Simulation summary

triclinic Al13Os4 intermetallic (space group P-1), Sn incorporated on the Al sublattice (Sn(Al)) (site 7 of 7), 1 in 26 | DFT-PBE | mean density of states in a window of roughly ±0.4 eV centred on E_F 0.230 states/eV per atom
wurtzite AlN (space group P63mc), Pb substituting for Al, under +1% of biaxial strain in the (0001) plane, 2.78% Pb | DFT-PBEsol | lattice parameter a 3.138 angstrom | lattice parameter c 5.017 angstrom | average nearest-neighbor distance at the 4-coordinate dopant site 2.236 angstrom | per-atom volume change ΔV/V_0 1.145 %
orthorhombic tantalum niobium oxide TaNb3O8(0 1 0) slab (space group Cmmm), 10.5 Å film | RPBE (remark: doubtful: it includes the strain energy of another functional's geometry) | surface energy 0.81 J m-2
B20 manganese monosilicide(0 0 1) slab (space group P213), 8.9 Å film | DFT-PBEsol | magnetization M 0.73 μB/atom
orthorhombic zirconium titanium hydride ZrTi2H3 (space group Ama2), neutral antisite Ti on the Zr sublattice (Ti(Zr)), 24-atom cell | rSCAN | mean density of states in a window of roughly ±0.4 eV centred on E_F 0.586 states/eV per atom
monoclinic indium oxide(0 0 1) slab (space group C2/c), 5.3 Å film | HSE06@PBE | ionization potential 8.08 eV [expt.: In2O3 (Ia-3): ionisation energy 8.15 eV]
trigonal sodium tellurite (space group P-3) | DFT-PBEsol | directionally averaged hole effective mass (harmonic mean) 2.879 mₑ | elastic stiffness constant C11 85.32 GPa | elastic stiffness constant C12 31.12 GPa | elastic stiffness constant C13 14.11 GPa | elastic stiffness constant C33 59.14 GPa | elastic stiffness constant C44 9.36 GPa
ilmenite-type ZnGeO3 (space group R-3), neutral Ge vacancy, 40-atom cell, from the pure elements | DFT-r2SCAN (remark: doubtful: it includes the strain energy of another functional's geometry) | defect formation energy 10.92 eV
tetragonal tungsten disilicide(0 0 1) slab, 7.8 Å film | WC | mean density of states in a window of roughly ±0.2 eV centred on E_F 0.635 states/eV per atom
CeCo2Si2 (space group I4/mmm) | DFT-PBEsol | lattice parameter a 3.881 angstrom | lattice parameter c 9.727 angstrom | ρ_calc 7.120 g cm⁻³ | nearest-neighbor distance averaged over all atoms 2.416 angstrom | minimum interatomic distance 2.265 angstrom [expt.: a = 3.96, c = 9.78 Å (diffraction)]
C54 titanium disilicide(0 0 1) slab (space group Fddd), 6.4 Å film | DFT-PBE | work function Φ 3.77 eV [expt.: TiSi2 (Fddd): work function 3.95 eV]
ZnTlAlO4 (space group R3m) | DFT-PBE (remark: doubtful) | lattice parameter c 26.24 angstrom
rhombohedral MgCd3SSe3 (space group R3m) | DFT-PBEsol | lattice parameter a 4.235 angstrom | lattice parameter c 41.45 angstrom | ρ_calc 4.879 g cm⁻³ | nearest-neighbor distance averaged over all atoms 2.571 angstrom | minimum interatomic distance 2.527 angstrom
monoclinic Ge2Si3(0 0 1) slab (space group C2/m), 16.0 Å film, hydrogen-capped | DFT (LDA) (remark: doubtful: it includes the strain energy of another functional's geometry) | surface energy γ relative to the bulk crystal and gas-phase H2 0.261 J m-2
orthorhombic hafnium tungsten oxide HfWO4(0 1 0) slab (space group Cmmm), 14.0 Å film | DFT-r2SCAN | mean density of states in a window of roughly ±0.2 eV centred on E_F 0.637 states/eV per atom
cubic cobalt nickel silicide Co3NiSi8 (space group Pm-3m), Ag incorporated on the Ni sublattice (Ag(Ni)), 1 in 4 | DFT-PBEsol (remark: doubtful) | ΔE_sub 2.83 eV
orthorhombic zirconium molybdenum silicide ZrMoSi(1 1 0) slab (space group Fmmm), 6.6 Å film | DFT-PBE | nearest-neighbor distance averaged over all atoms 2.612 angstrom | film thickness (nucleus to nucleus) 5.486 angstrom | minimum interatomic distance 2.522 angstrom
theta-alumina | PBEsol+D3(BJ) | computed largest eigenvalue gap in the neighborhood of the Fermi level 4.287 eV | computed E_LUMO − E_HOMO 4.287 eV [expt.: band gap 7.4 eV (θ)]
trigonal InGaNSb(11-20) slab (space group P3m1), 5.8 Å film | DFT-PBE | electron affinity 4.51 eV
monoclinic hafnium titanium nitride HfTi5N6 (space group C2/m), neutral Ti-site vacancy (V(Ti)) (site 2 of 3), 24-atom cell, from the pure elements | PET-OMat-S (machine-learned potential) | defect formation energy 3.44 eV
Li2IrReO6 (space group R-3), (11-20) surface, 10.3 Å film | DFT (LDA) | work function Φ 5.85 eV
HfZrO4 (space group Pmmn), (100) surface, 5.4 Å film | DFT-PBEsol | computed energy band gap 2.54 eV
rhombohedral tricalcium silicate (space group R3m) | SevenNet-l3i5 (machine-learned potential) | formation energy per atom -3.00 eV/atom [expt.: formation enthalpy -2929 kJ/mol (hatrurite, 298 K)]
hexagonal molybdenum mononitride (space group P63/mmc), neutral Mo-site vacancy (V(Mo)) (site 2 of 2), 32-atom cell, Mo-rich | DFT-PBE | defect formation energy -0.08 eV